| crystal | space group | case | experiment | method | remark | ΔE$_{f}$ [eV atom⁻¹] |
|---|---|---|---|---|---|---|
| Co$_{2}$Ni$_{2}$Si$_{7}$Ge | Fmm2 | - | - | PET-OMat-S (machine-learned potential) | - | -0.4 |
| Sc$_{6}$InAlN$_{8}$ | P$\bar{4}$2m | - | - | PET-OMAD-S (machine-learned potential) | - | -1.5 |
| PbPtCl6 | R-3m | - | - | SevenNet-l3i5 (machine-learned potential) | doubtful: it relaxed to a cell whose proportions differ from the given one's by over 8% | -0.7 |
| Na$_{2}$Ag$_{2}$SeTe | P4mm | - | - | DFT (PBEsol) | doubtful: it includes the strain energy of another functional's geometry | -0.6 |
| In$_{3}$BP$_{4}$ | P$\bar{4}$3m | - | - | DFT (r2SCAN) | - | -0.2 |
| Ti$_{3}$SiO$_{4}$ | Imm2 | - | - | DFT (r2SCAN) | doubtful: it includes the strain energy of another functional's geometry | -2.2 |
| Sr$_{2}$HfTiO$_{6}$ | P4/mcc | - | - | DFT (PBEsol) | doubtful: it includes the strain energy of another functional's geometry | -3.4 |
| In$_{3}$ScO$_{6}$ | R3 | - | - | DFT (LDA) | doubtful: it includes the strain energy of another functional's geometry | -2.3 |
| HfZr2MoO8 | Pmm2 | - | - | DFT (PBE) | - | -3.0 |
| ordered GaP$_{0.5}$As$_{0.5}$ | P2$_{1}$3 | - | - | DFT (r2SCAN) | doubtful: it includes the strain energy of another functional's geometry | -0.3 |
| MgAl$_{2}$ZrO$_{6}$ | Pmma | ordered, space group Pmma, 33% unlike pairs | - | MACE-MPA-0 (machine-learned potential) | - | -3.1 |
| Sn5C7Si4 | P3m1 | - | - | DFT (PBEsol) | - | 0.8 |
| GaAl$_{2}$AsSb$_{2}$ | P3m1 | - | - | DFT (r2SCAN) | - | -0.3 |
| Mn$_{2}$AuPd | Pmmm | - | - | DFT (r2SCAN) | - | -0.4 |
| In$_{8}$P$_{3}$NAs$_{4}$ | R3m | - | - | MACE-MPA-0 (machine-learned potential) | - | -0.1 |
| ordered Mg$_{0.6}$Zn$_{0.4}$O | I4/mmm | - | - | DFT (LDA) | - | -2.3 |
| ordered HfS$_{1.5}$Se$_{0.5}$ | P3m1 | - | - | PBE+D3(BJ) | - | -1.4 |
| cubic AlSb | - | - | formation enthalpy -50.4 kJ/mol | DFT (PBE) | - | -0.2 |
| WMoS$_{2}$Se$_{2}$ | Pm | - | - | DFT (r2SCAN) | doubtful: it includes the strain energy of another functional's geometry | -0.8 |
| InHgO | P4/mmm | - | - | DFT (r2SCAN) | - | -0.1 |
| wurtzite BeTe | P63mc | - | - | DFT (PBEsol) | - | -0.3 |
| SnGe3Se2Te2 | C2/m | - | - | DFT (PBEsol) | - | -0.2 |
| LiCaPb2 | F-43m | - | - | RPBE | - | -0.3 |
| Bi$_{2}$GaInSe$_{6}$ | P$\bar{6}$m2 | - | - | DFT (PBEsol) | - | -0.3 |
| SnZnS$_{2}$ | Pm | - | - | rVV10 | - | -0.6 |
| HfTa2TiSi4 | Pmmm | - | - | PET-OMat-S (machine-learned potential) | - | -0.3 |
| GeBiSbTe4 | P2/m, #10 | - | - | DFT (PBE) | - | 0.0 |
| ReTaAs3 | Cm | - | - | SevenNet-l3i5 (machine-learned potential) | - | -0.3 |
| HfZrTaN$_{3}$ | P$\bar{3}$m1 | - | - | PET-OMat-S (machine-learned potential) | - | -1.5 |
| NbVC$_{2}$ | R$\bar{3}$m | - | - | MACE-MPA-0 (machine-learned potential) | - | -0.5 |
| HfVSiGe | Pmm2 | - | - | DFT (PBE) | - | -0.3 |
| NaInTe$_{2}$ | I4/mcm | - | - | DFT (PBE) | - | -0.6 |